According to TPSS, Si₁₀VW₄ [I4/mmm] (at 8 GPa) has a computed band gap of 0.00 eV.

At the r2SCAN meta-GGA level, InO₆Sr₂Ta [P4/mmm] (remark: doubtful) shows a mean electron effective mass of 0.47 m_e.

According to LAK, CdMg₂O₈Zn₅ [Cm] has a mean electron effective mass of 0.26 m_e.

At the DFT-LDA level, Ga₃InSe₄ [P3m1] (-1.5% biaxial strain in the (0001) plane) shows a hole mass (harmonic mean over directions) of 0.185 m_e, an energy relative to the unstrained cell of 3.796 meV/atom and a mean in-plane stress, positive in tension of -1.700 GPa.

According to PBE+D3(BJ), a freestanding sheet of BiSb₃Te₆ (+1% biaxial strain in its plane) has a computed band gap of 0.71 eV.

According to DFT-LDA, NiPt [R3̄m] (on the lattice of IrPt) has a net magnetic moment of 0.48 μB/atom. As measured, unstrained Ni0.5Pt0.5 (alloy, Fm-3m) has a saturation moment per atom of 0.22 μB (average moment per atom).

According to SCAN, MoO₆W [Pmma] (Pmma order with 33% unlike pairs) (remark: doubtful: it includes the strain energy of another functional's geometry) has an energy relative to the Pmma order with 67% unlike pairs of -0.386 meV/atom.

According to r2SCAN meta-GGA, Ba₃Ca [Fm3̄m] (remark: doubtful) has a mean Fermi velocity of 2.198 10⁵ m/s.

At the r2SCAN meta-GGA level, Al₄Mg₃N₈Zn₃ [C2] (+3% uniaxial strain along [010], other dimensions held) shows a mean electron effective mass of 0.23 m_e.

According to DFT (PBEsol), Ge₆Nb₅Ta₅ [Cm] has a density of states within about 0.4 eV of the Fermi level of 0.398 states/eV per atom.

At the DFT (PBE) level, TiZrN2 [P-6m2] shows a formation energy of -1.62 eV/atom.

According to CHGNet 0.3.0 (machine-learned potential), Ca2Bi [I4/mmm] has a volume of 34.4 Å³/atom. In experiments on Ca2Bi (I4/mmm), the volume is 30.71 Å³/atom (diffraction).

At the PBE0 level, YAlO3 [R-3c] shows a computed band gap of 7.58 eV.

At the DFT (PBEsol) level, AuSb₂Sn₂ [Aea2] shows a lattice constant a of 6.567 Å, a lattice constant b of 12.07 Å, a lattice constant c of 6.407 Å, a density of 8.869 g/cm³, a mean distance to the nearest neighbour of 2.878 Å and a shortest distance from Au to its first shell of neighbours of 2.874 Å.

At the r2SCAN meta-GGA level, Al₂NbO₈Ta [Pnc2] (+0.75% biaxial strain in the (100) plane) shows a volume of 10.1 Å³/atom.

According to PET-OMat-S (machine-learned potential), Mg2PtPb [P63/mmc] has a lowest optical phonon at the zone centre (negative if imaginary) of 27.89 cm⁻¹.

At the DFT (PBEsol) level, beta-tridymite silica [P6₃/mmc] (+4.5% shear strain between [1-100] and [11-20]) (remark: doubtful) shows a hole mass (harmonic mean over directions) of 1.508 m_e.

At the DFT (PBEsol) level, CHfMoN [P3m1] shows a density of states within about 0.2 eV of the Fermi level of 0.776 states/eV per atom and a mean Fermi velocity of 2.967 10⁵ m/s.

At the PBE+D3(BJ) level, As₂In₄PSb [Pmm2] (remark: doubtful: it includes the strain energy of another functional's geometry) shows a formation energy of -0.12 eV/atom.

According to DFT (PBEsol), Gd₂O₂Se (gadolinium oxyselenide) [I4/mmm] has a largest spin moment on one atom of 6.776 μB.

At the HSE06 hybrid DFT level, YTi4Cu3O12 [Im-3] (+1.6% uniaxial strain along [111]) shows a largest spin moment on one atom of 0.547 μB.

According to CHGNet 0.3.0 (machine-learned potential), AgCl₅Na₄ [Immm] (-3% biaxial strain in the (001) plane) has a volume of 22.2 Å³/atom.

According to PBE+D3(BJ), WMo3S8 [Imm2] (+1.5% biaxial strain in the (010) plane) (remark: doubtful) has a mean electron effective mass of 0.64 m_e.

At the DFT-LDA level, WMoIrAg [Pmm2] (+0.8% uniaxial strain along [100]) shows a volume of 14.9 Å³/atom.